DFT results

Within r2SCAN, Bi4SeS (space group Pc) is found to have a density of states within about 0.4 eV of the Fermi level of 0.449 states/eV per atom.
BaSrTi2O6 (space group Amm2) (on the lattice of BaSrHf2O6) was studied in PBEsol, where its mean distance to the nearest neighbour equals 2.044 Å and its mean distance from the Ti site to its 6 nearest neighbours equals 2.077 Å.
HfTiZr2O8 (space group I-42m) (-0.75% uniaxial strain along [001]) was studied in PBE, where its volume equals 11.2 Å³/atom.
Sn2STe (space group R-3m) was studied in LDA, where its calculated band gap equals 0.00 eV.
YGaAl2N4 (space group P-42m) (+1.8% shear strain between [110] and [001]) was studied in PET-MAD-S 1.6 (machine-learned potential), where its energy relative to the unstrained cell equals 1.250 meV/atom and its shear stress equals 1.727 GPa.
Within LDA, WO3 (space group Pm-3m) (+1.6% uniaxial strain along [001], other dimensions held) is found to have an energy relative to the unstrained cell of 6.432 meV/atom and a uniaxial stress, positive in tension of 10.16 GPa.
Rb2AgMnF6 (space group Fm-3m) was studied in RPBE, where its magnetic moment equals 0.40 μB/atom.
Within PBE, tetragonal Au-In compound AuIn (space group P4/mmm) is found to have a lattice constant a of 3.459 Å, a lattice constant c of 3.592 Å, a density of 12.05 g/cm³, a mean distance to the nearest neighbour of 3.034 Å and a shortest distance from Au to another atom of 3.034 Å.
Within PBEsol, cubic perovskite barium ruthenate (at 6 GPa) is found to have a magnetic moment of 0.21 μB/atom. As measured, BaRuO3 (3C cubic perovskite, Pm-3m) at ambient pressure has a saturation moment per atom of 0.16 μB.
aluminum nitride was studied in GW (G0W0 from PBE), where its calculated smallest direct gap equals 5.992 eV. In the lab, it shows a band gap of 6.2 eV (2H, direct).
Within LDA, monoclinic ZrSnHf$_2$Si$_2$O$_{12}$ (space group C2) (-3% uniaxial strain along [010]) is found to have a calculated band gap of 3.79 eV.
Within HSE06@PBE, tetragonal MgGeO$_2$ (space group P4/nmm) (on the lattice of MgSnO2) is found to have a calculated smallest direct gap of 2.420 eV.
Within PET-OMAD-S (machine-learned potential), B1 lead(II) selenide (-1% uniaxial strain along [111]) is found to have an energy relative to the unstrained cell of 0.247 meV/atom and a uniaxial stress, positive in tension of -0.272 GPa.
MnWCoNi (space group Fmmm) (-1.5% biaxial strain in the (001) plane) was studied in r2SCAN, where its density of states at the Fermi level equals 1.154 states/eV per atom, its energy relative to the unstrained cell equals 10.61 meV/atom and its mean in-plane stress, positive in tension equals -9.614 GPa.
An isolated sheet of HfSSe was studied in LDA, where its electron affinity equals 5.33 eV.
Within PBE, jadeite (NaAlSi$_2$O$_6$) (space group C2/c) (-0.75% biaxial strain in the (001) plane) is found to have a hole mass (harmonic mean over directions) of 2.790 m_e, an energy relative to the unstrained cell of 1.099 meV/atom and a mean in-plane stress, positive in tension of -1.972 GPa.
Within PBEsol, triclinic lithium aluminum gallium oxide (Li$_4$AlGa$_3$O$_8$) (space group P1) (+2.4% biaxial strain in the (001) plane, other dimensions held) is found to have an energy relative to the unstrained cell of 7.285 meV/atom and a mean in-plane stress, positive in tension of 4.846 GPa.
Within LDA, tetragonal Ge$_2$Si (space group I4/mmm) is found to have a formation energy of 0.37 eV/atom.
orthorhombic ordered Ta$_{0.2}$Nb$_{0.8}$N (space group Amm2) (+2.25% biaxial strain in the (001) plane) was studied in r2SCAN, where its volume equals 11.2 Å³/atom.
Within LDA, L10 FeNi (space group P4/mmm) (remark: doubtful: it includes the strain energy of another functional's geometry) is found to have an energy relative to the CsCl type structure of -177.6 meV/atom.
Within PBEsol, cubic yttrium holmium nitride (YHo$_3$N$_4$) (space group Pm$\bar{3}$m) is found to have a volume of 14.0 Å³/atom.
Within PBEsol, trigonal ordered Ta$_{0.5}$Nb$_{0.5}$P (space group P3m1) is found to have a formation energy of -0.15 eV/atom.
Within PBEsol, CsCl-type TiRu is found to have a bulk modulus of 235 GPa.
Ba10As5ClBr4 (space group R-3m) was studied in PBE, where its formation energy equals -1.72 eV/atom.